First-principles data

With r²SCAN+rVV10, we obtain for Bi₂Sn₂S₅ (P3̄m1) a formation energy of -0.43 eV/atom.
With r2SCAN, we obtain for Re₂IrB₆ (P6̄2m) a formation energy of -0.35 eV/atom.
Calculations on Sn6SbAs7 (R-3) with r2SCAN yield a formation energy of -0.03 eV/atom.
With r²SCAN+U, we obtain for Rb₂V₂WTeO₁₂ (C2) a formation energy of -2.10 eV/atom.
Calculations on Li₃MgNiO₂F₃ (I4mm) with r2SCAN yield a formation energy of -2.70 eV/atom.
Calculations on MoTc₂Si (P4/mmm) with PBEsol yield a formation energy of -0.29 eV/atom.
With r2SCAN, we obtain for Th₂ScH₆ (Immm) a formation energy of -0.60 eV/atom.
Calculations on HfCo₃B₂ (P6/mmm) with r2SCAN yield a formation energy of -0.49 eV/atom.
With r2SCAN, we obtain for Nd₃WCr₂B₁₂ (Cmmm) a formation energy of -0.55 eV/atom.
Calculations on SnBi₂Sb₂ (P3m1) with r²SCAN+rVV10 yield a formation energy of 0.02 eV/atom.
With r²SCAN+U, we obtain for CsTlCu2O2 (Imm2) a formation energy of -0.88 eV/atom.
With HSE06+D3, we obtain for MgIn₂Se₄ (R3̄m) a formation energy of -0.88 eV/atom.
With r2SCAN, we obtain for SrC₆F (P3̄m1) a formation energy of -0.80 eV/atom.
With r2SCAN, we obtain for fluorite-type BaBr₂ (Fm3̄m) a formation energy of -2.55 eV/atom. Experimentally, BaBr2 (Pnma) has a formation enthalpy of -757.2 kJ/mol (quoted from a thermochemical compilation).
With r²SCAN+U, we obtain for Ca₃WO₆ (P2₁/c) a formation energy of -3.06 eV/atom. Measurements on Ca3WO6 (P21/c) find a formation enthalpy of -2933 kJ/mol (298 K).
With r²SCAN+U, we obtain for WMoO4 (I41md) a formation energy of -2.08 eV/atom.
With r2SCAN, we obtain for CaGdCo₄As₄ (P4/mmm) a formation energy of -0.66 eV/atom.
Calculations on Mg₃Zr₄N₇ (Cmmm) with r²SCAN+rVV10 yield a formation energy of -1.73 eV/atom.
With r2SCAN, we obtain for CrFe3Si4 (Im-3m) a formation energy of -0.17 eV/atom.
With r2SCAN, we obtain for PtP₃ (Im3̄) a formation energy of -0.44 eV/atom.
With r2SCAN, we obtain for Hf₃N₄H (P4mm) a formation energy of -1.53 eV/atom.
With r2SCAN, we obtain for Ca3Mg6SnGeSi3 (P4mm) a formation energy of -0.43 eV/atom.
Calculations on NbV2Se6 (P-31m) with r²SCAN+rVV10 yield a formation energy of -0.89 eV/atom.
Calculations on Ti2AlC2 (P-6m2) with r2SCAN yield a formation energy of -0.74 eV/atom.